Calculated properties

Sb1 Sn1 Ta6 (space group Pm-3)
functional: r²SCAN
remark: doubtful: it includes the strain energy of another functional's geometry
E_f: -0.1 eV atom⁻¹

ordered Al0.25Ga0.75Te0.5Se0.25S0.25, free-standing 2D crystal
functional: PBEsol
alloy formation energy referenced to the corresponding Al4Te2SeS and Ga4Te2SeS sheets: -24.70 meV per atom

theta-Al2O3
functional: rigid-ion Morse (force field)
cell volume per atom: 9 Å3/atom
measured: volume 9.37 Å³/atom (diffraction)

Pt4 Y3 (space group R-3), In atom occupying a Pt lattice site (In_Pt) (site 1 of 3), substitution level 1/16
functional: r²SCAN
energy of substitution: 2.3 eV

LiNbO2 (space group P63/mmc), Zr substituting for Nb, under +1% of biaxial strain in the (0001) plane, 1 in 8
functional: PBEsol
remark: doubtful
net magnetic moment of the simulation cell (spin only): 0.000 μ_B
largest single-site spin moment (m_max): 0.000 μ_B

(10-10)-oriented Ba1 O2 Zn1 surface (space group P3_121), 11.9 Å thick film
functional: PBEsol
EA: 2.3 eV

In1 P1, (110) thin film, thickness ~10 Å, N replacing the outermost P atoms
functional: PBEsol
remark: doubtful: the gap is so narrow that the bands may be crossed or inverted
calculated direct gap Eg,dir: 0.175 eV

Hf1 Nb1 S6 Sn1 (space group P3m1), Se atom occupying a S lattice site (Se_S) (site 5 of 6), substitution level 1/24
functional: PBE+D3(BJ)
unit cell dimension a: 3.543 Å
c: 17.33 Å
mean dopant-site bond length (CN = 3): 2.641 Å
per-atom volume change ΔV/V0: 0.562 %

Al2 Ti1 (space group Cmmm)
functional: PBE
calculated bandgap: 0.0 eV

MoSe2 (space group P63/mmc), Fe substituting for Mo, under -3% of biaxial strain in the (0001) plane, 1 in 8
functional: PBE+D3(BJ)
largest single-site spin moment (m_max): 1.776 μ_B

Ag2 Au3 (space group Immm)
functional: PBEsol
cell volume per atom: 17 Å3/atom

(11-20)-oriented Cd1 Pb1 Se1 Te1 surface (space group R3m), 6.5 Å thick film
functional: PBE
calculated bandgap: 1.6 eV

C1 Ga4 (space group R-3m), neutral Li interstitial defect (Li_i), 30-site supercell
functional: PBE
max. displacement of host atoms: 0.163 Å

Ge2 Pd6 Si1 (space group P3), As atom occupying a Ge lattice site (As_Ge) (9-fold site), substitution level 1/6
functional: PBE
remark: doubtful: it includes the strain energy of another functional's geometry
energy of substitution: 0.4 eV

Ge2Sc2Te5 (space group P-3m1), neutral Ge-on-Te antisite (next to 3 Sc), 36-atom cell
functional: rev-vdW-DF2
calculated widest band gap in the vicinity of the Fermi level: 0.302 eV
calculated energy gap between occupied and unoccupied states: 0.000 eV

corundum-type Lu2S3
functional: MACE-MPA-0 (machine-learned potential)
E_f: -2.1 eV atom⁻¹

ordered Sn0.25Si0.25Ge0.5 (space group P3m1)
functional: r²SCAN
DOS near EF (about ±0.4 eV): 0.049 states/eV per atom

As1 N1 (space group Cmc2_1), free-standing 2D crystal, 1 ML
functional: RPBE
EA: 3.1 eV

(100)-oriented Ba1 Ni1 S2 surface (space group P4/nmm), 4.3 Å thick film
functional: r²SCAN
DOS near EF (about ±0.2 eV): 0.866 states/eV per atom

NaLiNb2O6 (space group R3)
functional: r²SCAN
unit cell dimension a: 5.338 Å
c: 13.87 Å

As1 Ca3 O8 P1 (space group R3m)
functional: r²SCAN
remark: doubtful
hole effective mass (harmonic mean over directions): 2.451 m₀

Ag3 Au2 Pt1 (space group C2)
functional: PBEsol
DOS near EF (about ±0.4 eV): 0.315 states/eV per atom
mixing energy relative to Ag2Au and Pt2Au in the C2/c structure: -10.35 meV per atom

AlPO4 (space group P21), (001) surface, 4.5 Å film
functional: PBE
mean nearest-neighbor separation: 1.585 Å
film thickness t from the outermost nuclear positions: 2.429 Å
smallest interatomic separation: 1.540 Å

Cd5 Mg1 Se3 Te3 (space group P3m1), P atom occupying a Te lattice site (P_Te) (next to 3 Cd and 1 Mg), substitution level 1/9
functional: PBEsol
remark: doubtful
net magnetic moment of the simulation cell (spin only): 0.253 μ_B
largest single-site spin moment (m_max): 0.030 μ_B

MgGeTi2O6, sheet
functional: r²SCAN
remark: doubtful
EA: 4.1 eV

Zr2FeB2 (space group P4/mbm)
functional: SevenNet-0 (machine-learned potential)
elastic stiffness coefficient c11: 178.2 GPa
elastic stiffness coefficient c12: 179.9 GPa
elastic stiffness coefficient c13: 154.7 GPa
elastic stiffness coefficient c33: 289.2 GPa
elastic stiffness coefficient c44: 65.88 GPa

LaFeSi (space group P4/nmm)
functional: LDA
calculated bandgap: 0.0 eV

ordered Ta0.5Nb0.5N (space group Cmc2_1), Mo atom occupying a Ta lattice site (Mo_Ta), substitution level 1/8
functional: MACE-MPA-0 (machine-learned potential)
energy of substitution: 1.6 eV

YScAl2N4 (space group R-3m), neutral Al vacancy, 32-atom cell
functional: PBEsol
average displacement of first-nearest-neighbor atoms away from the defect site: 0.125 Å
max. displacement of host atoms: 0.141 Å

Li2Ga, (010) film, about 9 Å thick, with Zn for the outermost Li
functional: PBE
work function Φ: 4.2 eV

CrB-type ScSi (space group Cmcm)
functional: optB88-vdW
remark: doubtful: it includes the strain energy of another functional's geometry
E_f: -0.8 eV atom⁻¹

Ag1 O1 (space group I4_1/a), neutral O vacancy (V_O), supercell size: 32 atoms, chemical potential limit: Ag-rich
functional: PET-MAD-S 1.6 (machine-learned potential)
ΔEf: 0.9 eV